DFT results

According to HSE06, Cs₂SiH₆ (Fm3̄m) has a CBM effective mass of 0.43 mₑ.
According to SevenNet-l3i5 (machine-learned potential), Ag₃ZnTi₄Zr₄ (I4mm) has a formation energy from the elements of -0.10 eV/atom.
According to PET-OMat-S (machine-learned potential), Ni₂PdCuMn₄ (Cmmm) (at 10 GPa) has a mean atomic volume of 11.2 Å³ per atom.
According to r²SCAN+rVV10, InPd₄Co (Cmmm) (on the lattice of AuPd4In) has a density of states within about 0.2 eV of the Fermi energy of 0.381 states/eV per atom, a degree of spin polarisation around E_F of -13.22 % and a largest atomic spin magnetic moment of 2.266 μB.
According to rev-vdW-DF2, Se2Te (C2) has a calculated minimum direct band gap of 0.253 eV.
At the PET-OMat-S (machine-learned potential) level, In₂B₂As₃Bi (Fmm2) shows a bulk modulus of 59 GPa.
At the LDA level, Ba2CuAgSb2 (P-6m2) (+2% uniaxial strain along [11-20]) shows a calculated energy gap of 0.00 eV.
According to mBJ, CdAu₂SiS₃Se (Cm) has a calculated energy gap of 1.48 eV.
According to GGA-PBEsol, WCo2Pt (I-4m2) (no spin) has a mean atomic volume of 12.5 Å³ per atom.
According to PET-MAD-S 1.6 (machine-learned potential), Mg2BeCd3Te6 (P3m1) has a formation energy from the elements of -0.68 eV/atom.
According to r²SCAN, Au₄Ti (Pnma) (+1.5% biaxial strain in the (001) plane, other dimensions held) has a density of states within about 0.4 eV of the Fermi energy of 0.446 states/eV per atom and a mean biaxial stress (tension positive) of 4.788 GPa.
At the ωB97X level, HfZrSi2C4 (P3m1) (+1.5% biaxial strain in the (0001) plane) shows an onset energy of strong light absorption (abs. coeff. 10/μm) of 6.009 eV, a spectral reflectance at 589 nm of 18.81 %, a refractive index at a wavelength of 589 nm of 2.531, an extinction coefficient at 589 nm of 0.000, a refractive index at a wavelength of 193 nm of 3.491 and an extinction coefficient at 193 nm of 1.497.
According to LDA, Sn₄InBa (Immm) has a density of states within about 0.2 eV of the Fermi energy of 0.390 states/eV per atom.
According to r²SCAN, Nb7Ge (I4/mmm) has a formation energy from the elements of -0.08 eV/atom.
According to r²SCAN+D3(BJ), C12H4I4O2S4 (P-1) (at 1.5 GPa) has a lattice parameter a of 6.710 Å, a lattice parameter b of 7.226 Å, a c-axis lattice parameter of 9.559 Å, a ρ of 3.366 g/cm3, an average nearest-neighbor distance ⟨d_NN⟩ of 1.424 Å and a minimum first-shell coordination distance d_min of S of 1.715 Å. As measured, C12H4I4O2S4 (P-1) has a = 7.1, b = 7.729, c = 9.751 Å (single crystal, 300 K, synchrotron single-crystal X-ray diffraction, on the paper's own axes).
According to r²SCAN, SnPd₅Mg (P4/mmm) has a mean atomic volume of 16.9 Å³ per atom.